Task: estimate the r2SCAN+D3(BJ) result for CaThF6 (Fm-3m).
Answer: me* 0.66 m0

Task: estimate the DFT-r2SCAN result for trigonal AlMoGe (#153).
Answer: lowest Γ-point phonon frequency excluding acoustic modes (imaginary reported as negative) 97.70 cm-1

Task: estimate the DFT-PBEsol result for trigonal Zn3CdS3Se (#156).
Answer: zero-frequency electronic refractive index (directional average) 2.546

Q: What does HISS give for RhBiSe (P213) (on the lattice of RhSbSe)?
A: The calculated band gap is 1.0 eV.

Q: What does DFT-PBEsol give for monoclinic ZnHg2Cd2Te5 (#8) (remark: doubtful: the gap is so narrow that the bands may be crossed or inverted)?
A: The calculated band gap is 0.1 eV.

Task: estimate the MACE-MPA-0+D3(BJ) (machine-learned potential) result for monoclinic Ga2AlInSe6 (#8).
Answer: ΔHf -0.6 eV atom⁻¹

Task: estimate the optB86b-vdW result for HfNiCuIn (F-43m) (-3% biaxial strain in the (001) plane, other dimensions held).
Answer: calculated band gap 0.0 eV

Task: estimate the optB88-vdW result for tetragonal InCdRh2 (#123).
Answer: density of electronic states g(E) within roughly 0.2 eV on either side of the Fermi level 0.378 states/eV per atom and mean Fermi speed 5.414 10⁵ m/s

Q: What does DFT-r2SCAN give for tetragonal AuRhTa2 (#123)?
A: The unit-cell edge length a is 2.813 angstrom, the lattice constant c is 4.113 angstrom, the ρ is 16.88 g/cm^3, the average nearest-neighbour interatomic distance is 2.813 angstrom, the avg. distance from Rh to its 12 NNs is 2.845 angstrom and the avg. distance from Au to its 12 NNs is 2.845 angstrom.

Task: estimate the rVV10 result for trigonal AlAsSiSe (#156) (+1% [11-20] uniaxial strain).
Answer: lowest Γ-point phonon frequency excluding acoustic modes (imaginary reported as negative) 66.75 cm-1

Q: What does DFT-r2SCAN give for cubic magnesium peroxide?
A: The unit-cell edge length a is 4.834 angstrom, the ρ is 3.310 g/cm^3, the average nearest-neighbour interatomic distance is 1.685 angstrom, the minimum distance from Mg to its nearest neighbors is 2.078 angstrom and the longest center-to-vertex distance in the Mg coordination polyhedron is 2.078 angstrom.
When it is measured, the density is 3.3 g/cm³. When MgO2 (Pa-3) is measured, a = 4.839 Å (nanostructure, powder XRD matched to a JCPDF card).

Task: estimate the TPSS result for rhombohedral Y2MgGeO6 (#148).
Answer: calculated smallest direct gap 5.197 eV

Q: What does r2SCAN+D3(BJ) give for rhombohedral SnZn3CdO6 (#160)?
A: The me* is 0.12 m0.

Q: What does DFT-PBEsol give for orthorhombic MoW2Nb2Ta (#65)?
A: The lowest Γ-point phonon frequency excluding acoustic modes (imaginary reported as negative) is 62.84 cm-1, the dimensionless electron–phonon coupling λel-ph is 0.295 and the conduction-electron mean free path at 300 K is 13.57 nm.

Task: estimate the WC result for orthorhombic Ge3Si2C3 (#42) (remark: doubtful: it includes the strain energy of another functional's geometry).
Answer: ΔHf 0.3 eV atom⁻¹

Q: What does SevenNet-0+D3(BJ) (machine-learned potential) give for Zn2SeCl2 (P-3m1) (remark: without LO-TO splitting)?
A: The maximum zone-center phonon frequency (no LO-TO splitting) is 243 cm-1.

Q: What does rVV10 give for rhombohedral NbBiSn2O6 (#146)?
A: The G_VRH is 20.48 GPa, the Young's modulus (Voigt–Reuss–Hill average) is 52.65 GPa, the c11 is 135.1 GPa, the c12 is 61.14 GPa and the c13 is 23.88 GPa.

Q: What does DFT-r2SCAN give for hexagonal CoAl (cobalt aluminide) (#191) (remark: without LO-TO splitting)?
A: The maximum zone-center phonon frequency (no LO-TO splitting) is 398 cm-1.

Task: estimate the DFT-PBEsol result for Co2SnPb3 (Fmm2).
Answer: density of electronic states g(E) within roughly 0.4 eV on either side of the Fermi level 0.810 states/eV per atom, G_VRH 41.33 GPa, Young's modulus (Voigt–Reuss–Hill average) 108.2 GPa, highest zone-center phonon frequency of the computed cell 177.5 cm-1, Voigt-Reuss-Hill Poisson ratio ν_VRH 0.310 and longitudinal acoustic velocity (polycrystalline average) 3.513 km/s

Task: estimate the DFT-PBEsol result for BaMg2AgSi (I4mm).
Answer: compression modulus 48 GPa

Task: estimate the DFT-HSE06 result for rhombohedral In2ScNaCl6 (#146).
Answer: ΔHf -1.7 eV atom⁻¹

Task: estimate the DFT-HSE06 result for MgZnO2 (P63mc) (at 6 GPa).
Answer: calculated band gap 3.4 eV
In experiments on Mg0.5Zn0.5O (alloy), the band gap is 4.5 eV (film, metastable solid solution).

Q: What does DFT-r2SCAN give for Cu2InAlSe4 (I-4) (-0.75% biaxial strain in the (001) plane)?
A: The calculated smallest direct gap is 0.715 eV.

Q: What does DFT (LDA) give for orthorhombic Cd2ZnS2Se (#44)?
A: The calculated smallest direct gap is 0.793 eV.

Q: What does DFT (LDA) give for orthorhombic ZnNaCl3 (#36) (remark: doubtful: it includes the strain energy of another functional's geometry)?
A: The ΔHf is -1.5 eV atom⁻¹.

Task: estimate the SCAN result for orthorhombic NiPtMoTa (#47).
Answer: average volume per atom 14 Å3/atom

Task: estimate the HISS result for triclinic Ag4YLa3Te8 (#1).
Answer: average volume per atom 33 Å3/atom

Q: What does WC give for InGa5N4As2 (P1)?
A: The density of electronic states g(E) within roughly 0.4 eV on either side of the Fermi level is 0.046 states/eV per atom.

Q: What does TASK give for KAuS2 (P4/mbm)?
A: The calculated band gap is 1.5 eV.

Task: estimate the HSE06+BSE result for cubic TiPbF6 (#225).
Answer: binding energy of the first direct exciton 2.325 eV, spectral position of the lowest-energy bright exciton 4.328 eV and refractive index at λ = 589 nm from the Bethe–Salpeter equation 1.772

Q: What does DFT-r2SCAN give for L12 Au3Pt (#221)?
A: The density of electronic states g(E) within roughly 0.2 eV on either side of the Fermi level is 0.450 states/eV per atom, the mean Fermi speed is 7.184 10⁵ m/s, the intraband plasma frequency ωp (isotropic average) is 7.097 eV and the direction-averaged resistivity scaling figure of merit (ρ0λ) is 9.700 10⁻¹⁶ Ω m².

Task: estimate the SCAN result for trigonal TiSi2C3 (#156) (at a pressure of 5 GPa).
Answer: average volume per atom 11 Å3/atom